formula; symmetry; case; method; remark; result; measured
PdSe2Br2Cl4; P-1, No. 2; -; rVV10; -; formation energy -0.50 eV/atom; -
tellurium trioxide; Pnna, No. 52; -; PBEsol; -; "lowest optical phonon at the zone centre (negative if imaginary) 43.76 cm⁻¹; mean lattice thermal conductivity at 300 K 18.06 W/(m K); mean lattice thermal conductivity at 300 K with a single isotope of each element 18.45 W/(m K)"; -
Au; Fm-3m; +1.5% biaxial strain in the (111) plane; r²SCAN+rVV10; -; calculated band gap 0.00 eV; unstrained Au (Fm-3m): band gap = 0 eV (a metal, no gap)
SrBr2; P42/mnm; on the lattice of CaBr2; WC; -; calculated band gap 4.50 eV; -
ordered Ba0.5Sr0.5Mg2; F-43m, No. 216; -; PBEsol; -; formation energy -0.11 eV/atom; -
Ag2MgGeS4; I-42m, No. 121; -; HSE06; -; "density 4.050 g/cm³; mean distance to the nearest neighbour 2.344 Å; lattice constant a 5.538 Å; lattice constant c 11.79 Å; mean distance from the S site to its 4 nearest neighbours 2.457 Å"; -
α-copper gallium oxide; -; -0.8% uniaxial deformation along [0001]; mTASK; -; calculated smallest direct gap 2.660 eV; unstrained CuGaO2 (Pna21): band gap = 1.47 eV (powder, diffuse reflectance absorption edge)
MoVGe4; C2/m, No. 12; -; PBEsol; -; lowest optical phonon at the zone centre (negative if imaginary) 138.9 cm⁻¹; -
Pd4PtTa; P2/m, No. 10; -; r²SCAN; -; "lattice constant a 3.932 Å; lattice constant b 3.974 Å; lattice constant c 6.179 Å; density 14.54 g/cm³; mean distance to the nearest neighbour 2.732 Å; mean distance from Ta to its 12 nearest neighbours 2.761 Å"; -
BSi2As; I-42d, No. 122; pressurized to 3 GPa; PBEsol; without LO-TO splitting; highest zone-center phonon 768 cm-1; -
TiNbCN; P2/m, No. 10; -; HSE06; -; formation energy -1.19 eV/atom; -
In2Ga2AlAs5; I-4m2; -; HSE06; -; calculated band gap 1.06 eV; -
ordered Sc0.5Ga0.5N; P3m1, No. 156; uniaxially strained by -4.5% along [1-100], zero transverse strain; HSE06; -; "calculated smallest direct gap 3.682 eV; energy relative to the unstrained cell 23.14 meV/atom; uniaxial stress, positive in tension -12.91 GPa"; -
copper(I) dicyanamide; Cmcm, No. 63; -; r²SCAN+D3(BJ); -; volume 12.8 Å³/atom; -
VRuZr2N4; P3m1, No. 156; -; MS-B86bl; -; volume 10.8 Å³/atom; -
SnFeAg2S4; Fmm2, No. 42; -; PBEsol; -; formation energy -0.26 eV/atom; SnFeAg2S4 (phase not stated): formation enthalpy = -345.3 kJ/mol (298 K, EMF)
Ni3PtGe2Si2; Amm2, No. 38; -; PBEsol; -; elastic Debye temperature 361.3 K; -
CoFe2B2; P2/m, No. 10; -; HSE06; doubtful: the run may have ended in a false, metastable or unconverged electronic or spin state; magnetic moment 1.46 μB/atom; -
PtRu2Nb; C2/m, No. 12; -; r²SCAN; -; "lattice constant a 5.546 Å; lattice constant b 5.547 Å; lattice constant c 3.839 Å; density 13.78 g/cm³; mean distance to the nearest neighbour 2.743 Å; mean distance from Nb to its 12 nearest neighbours 2.754 Å"; -
HfRhCuAl; F-43m; -; PBEsol; -; bulk modulus 173 GPa; -
In3P2As; Pmm2, No. 25; -; r²SCAN; -; electron effective mass 0.05 m_e; -
KNa4CuO2Se; P4/mmm; +3% uniaxial strain along [001]; r²SCAN; -; calculated smallest direct gap 1.924 eV; -
CuAg2SbTe4; I-42m, No. 121; uniaxially strained by +2% along [100], zero transverse strain; PBEsol; without LO-TO splitting; highest zone-center phonon 170 cm-1; -
Ag2CuPd3O6; P2/m, No. 10; -; HISS; -; calculated band gap 0.00 eV; -